Computed values

Crystal; Symmetry; System; Method; Remark; Result; lab value
orthorhombic ThCa2S4; Cmmm; -; PBEsol; -; volume 26.6 Å3/atom; -
monoclinic AlGa2B2Sb5; Cm; -; HSE06; -; calculated band gap 0.64 eV; -
trigonal RuW3NbC5; P3m1; -; PBEsol; without LO-TO splitting; highest optical phonon frequency at Γ 746 cm⁻¹; -
hexagonal LaAlGe (lanthanum aluminum germanide); P-6m2; -; LDA; without LO-TO splitting; highest optical phonon frequency at Γ 349 cm⁻¹; LaAlGe (body-centred tetragonal, I41md): highest zone-centre phonon 353 cm⁻¹ (single crystal, 300 K, polarised Raman)
tetragonal AgAu6; P4/mmm; -; r²SCAN; -; bulk resistivity at room temperature 5.5 μΩ·cm; -
ZrTiNi2Ge4; P4mm; at 10 GPa; PET-OMat-S (machine-learned potential); without LO-TO splitting; highest optical phonon frequency at Γ 298 cm⁻¹; -
trigonal GaIn5Se3S3; P3m1; -; LDA; -; volume 25.8 Å3/atom; -
geikielite (magnesium titanium trioxide); -; +3% biaxial strain in the (11-20) plane, other dimensions held; r²SCAN; -; static dielectric constant κ 21.0; unstrained MgTiO3 (R-3): static permittivity 16 (microwave circulator material)
L12 SnPt3; -; -; LDA; -; N(E) within ~0.4 eV of E_F 0.328 states/eV per atom; -
monoclinic Bi2RbNaSe4; C2; on the lattice of NaRbBi2S4; HSE06; -; calculated band gap 1.51 eV; -
cubic In4Ni3Co; Im-3m; -; MACE-MPA-0 (machine-learned potential); -; E_form -0.05 eV/atom; -
orthorhombic AlTi2; Immm; -; r²SCAN; -; bulk resistivity at room temperature 24.6 μΩ·cm; -
tetragonal Al5CoHf; P4/mmm; -; r²SCAN; -; bulk resistivity at room temperature 10.2 μΩ·cm; -
trigonal SrGe2S3; P-3m1; -; GW (G0W0 from PBE); -; calculated direct band gap 1.434 eV; -
monoclinic SnTiZrS6; Cm; -; rVV10; -; electron effective mass 0.72 m_e; -
trigonal Co3Fe2Ge; P-3m1; -2% uniaxial strain along [0001]; r²SCAN; -; net spin moment 1.82 μB/atom; -
orthorhombic Zn4YSr; Immm; -; MACE-MPA-0 (machine-learned potential); -; compression modulus 43 GPa; -
Hf4CuGaC2; P-6m2; -; r²SCAN; -; N(E) within ~0.2 eV of E_F 0.466 states/eV per atom; -
monoclinic VTiHfSi6; Cm; -; vdW-DF; -; N(E) within ~0.2 eV of E_F 0.578 states/eV per atom; -
L12-ordered CoNi3; -; -; r²SCAN; -; net spin moment 1.03 μB/atom; CoNi3 (alloy, Fm-3m): saturation moment per atom 0.9625 μB (magnetic induction)
ScNb3Zr2; P-62m; -; r²SCAN; without LO-TO splitting; highest optical phonon frequency at Γ 243 cm⁻¹; -
trigonal ordered Sn0.6Ge0.4S2; P-3m1; -0.8% biaxial strain in the (0001) plane; r²SCAN+rVV10; -; "lattice parameter a 3.536 Å; c-axis length 29.85 Å; ρ_calc 4.223 g/cm^3; average nearest-neighbor distance 2.502 Å; minimum first-shell distance around S 2.447 Å; maximum first-shell bond length around sulfur 2.538 Å"; -
tetragonal Ga2Ni3W; P4/mmm; -; PBEsol; without LO-TO splitting; highest optical phonon frequency at Γ 239 cm⁻¹; -
tetragonal InScLu2O; P4/mmm; -; r²SCAN; -; E_form -1.51 eV/atom; -